First-principles data

crystal & space group & system & experimental value & functional & remark & result \\
\hline
Hf2Ti2CN3 & R3m & +1% biaxial strain in the (0001) plane & - & PBE & - & lattice constant a 3.175 Å; lattice constant c 30.39 Å; density 9.515 g/cm³; mean distance to the nearest neighbour 2.209 Å; shortest distance from C to its first shell of neighbours 2.180 Å; longest distance from C to its first shell of neighbours 2.264 Å \\
CdHfBr$_{6}$ & #146 & - & - & PBE+D3(BJ) & doubtful & hole mass (harmonic mean over directions) 1.393 m_e \\
KLiSe & P4/nmm & +0.8% uniaxial strain along [100] & - & HSE06 & - & calculated smallest direct gap 3.641 eV \\
zinc arsenide & #224 & at a pressure of 3 GPa & Zn3As2 (Pn-3m) at ambient pressure: volume 19.61 Å³/atom (diffraction) & PET-OMAD-S (machine-learned potential) & - & volume 19.2 Å³/atom \\
ordered Sn$_{0.2}$Si$_{0.8}$C & #160 & +0.5% isotropic strain within the (0001) plane & - & GFN1-xTB (tight binding) & - & calculated band gap 1.87 eV \\
ordered WS$_{1.5}$Se$_{0.5}$ & #25 & -1% [001] uniaxial strain & - & GFN1-xTB (tight binding) & - & energy relative to the unstrained cell 1.064 meV/atom; uniaxial stress, positive in tension -1.982 GPa \\
Sn$_{2}$CdSeTe$_{2}$ & #156 & - & - & PET-OMat-S (machine-learned potential) & - & elastic constant C11 48.71 GPa; elastic constant C12 29.65 GPa; elastic constant C13 15.82 GPa; elastic constant C33 28.72 GPa; elastic constant C44 1.44 GPa \\
KNaPdH4 & I-4m2 & - & - & PET-OMAD-S (machine-learned potential) & without LO-TO splitting & top optical phonon 1868 cm-1 \\
Zr$_{2}$Ag & #139 & at a pressure of 3 GPa & Zr2Ag (MoSi2 type, I4/mmm) at ambient pressure: a = 3.246, c = 12.004 Å & PBEsol & - & lattice constant a 3.166 Å; lattice constant c 11.99 Å; density 8.022 g/cm³; mean distance to the nearest neighbour 2.966 Å; shortest distance from Zr to its first shell of neighbours 2.966 Å; longest distance from Zr to its first shell of neighbours 3.166 Å \\
BaMoS$_{4}$ & #88 & - & - & HSE06@PBE & - & calculated band gap 2.04 eV \\
LiMg$_{6}$GaO$_{8}$ & #123 & -2% [110] uniaxial strain & - & PBE & doubtful & hole mass (harmonic mean over directions) 1.319 m_e \\
cubic double perovskite strontium chromium rhenium oxide & - & +3% biaxial (111) strain at constant perpendicular cell length & Sr2CrReO6 (Fm-3m): saturation moment per atom 0.129 μB (film, magnetometry) & PBE & doubtful & net moment 0.10 μB/atom \\
TiRu2Ag & P4/mmm & - & - & PBE & - & calculated band gap 0.00 eV \\
AlBP$_{2}$ & #31 & - & - & PBE+D3 & - & energy relative to the P3m1 order -73.22 meV/atom \\
iron & #229 & initial structure: BCC & bulk modulus 168 GPa (bcc) & SevenNet-l3i5 (machine-learned potential) & - & bulk modulus 103 GPa \\
Co3Ni5Si8 & Pm & +2% uniaxial strain along [001] & - & LDA & - & density of states within about 0.4 eV of the Fermi level 0.351 states/eV per atom \\
Mg2CdZnO4 & P4/mmm & - & - & MACE-MPA-0 (machine-learned potential) & - & bulk modulus 146 GPa \\
cubic indium arsenide & #216 & -0.8% isotropic strain within the (001) plane & unstrained InAs (F-43m): highest zone-centre phonon 221.8 cm⁻¹ (polycrystal, 295 K, micro-Raman) & PBE & without LO-TO splitting & top optical phonon 201 cm-1 \\
Ga5P3Sb2 & R3m & - & - & PET-MAD-S 1.6+D3(BJ) (machine-learned potential) & - & energy of formation -0.32 eV/atom \\
L12 Fe$_{3}$Ga & - & alternating spin-up and spin-down (111) planes & - & PBEsol & - & density 8.578 g/cm³; mean distance to the nearest neighbour 2.488 Å \\
hexagonal perovskite cesium magnesium chloride & - & +0.5% isotropic strain within the (0001) plane & - & PBEsol+D3(BJ) & - & volume 26.0 Å³/atom \\
Sn3GeO8 & P2/m & - & - & PBE & - & elastic Debye temperature 541.2 K \\
TiNbSi$_{4}$ & #22 & - & - & WC & - & density of states within about 0.2 eV of the Fermi level 0.256 states/eV per atom \\
ordered W$_{0.5}$Mo$_{0.5}$O$_{3}$ & #103 & - & - & MACE-MPA-0 (machine-learned potential) & - & volume 14.4 Å³/atom \\